Computed values

| Crystal | Space group | Case | Method | Remark | Result | observed |
|---|---|---|---|---|---|---|
| rhombohedral In3PO7 | R3m | - | DD-RSH-CAM | - | calculated energy gap 5.7 eV | - |
| tetragonal HgZnSn2Sb4 | I-4 | +3% shear, axes [110] and [001] | PBEsol | - | ΔE vs. the undeformed cell 2.274 meV/atom; shear stress σ_s 0.788 GPa | - |
| SrZnO2 | P4/mmm | - | HSE06 | doubtful | calculated energy gap 0.8 eV | SrZnO2 (Pnma): band gap 3.95 eV (nanostructure, optical absorption edge) |
| tetragonal LiBa2NS | P4/mmm | - | r2SCAN+D3(BJ) | - | V/N 24 Å^3/atom | - |
| rhombohedral SrMg2Rh | R3m | - | r2SCAN+SOC | - | V/N 26 Å^3/atom | - |
| rhombohedral TiV2C2 | R-3m | - | PET-MAD-S 1.6 (machine-learned potential) | - | ΔE_f -0.8 eV per atom | - |
| tetragonal Y2SiTe | I4_1/amd | - | r2SCAN | - | V/N 28 Å^3/atom | - |
| tetragonal Mg5ZnO6 | P4/mmm | - | revTPSS | doubtful: it includes the strain energy of another functional's geometry | ΔE_f -2.6 eV per atom | - |
| orthorhombic tricopper silicide | Pmmm | - | r2SCAN | - | ρ(300 K) 7 μΩ cm | Cu3Si (phase not stated): resistivity 53 μΩ cm (film, 293 K) |
| CuZn2Al | I-4m2 | - | PET-OMat-S (machine-learned potential) | - | lowest q = 0 optical phonon frequency ν_opt (minus sign if imaginary) 127.4 cm^-1 | - |
| monoclinic Al6AsPS4 | C2/m | - | SOGGA11 | - | ΔE_f -0.7 eV per atom | - |
| monoclinic NbMnTe4 | P2/m | keeping the IrMnTe4 lattice | LDA | - | magnetic moment 0.6 μB per atom | - |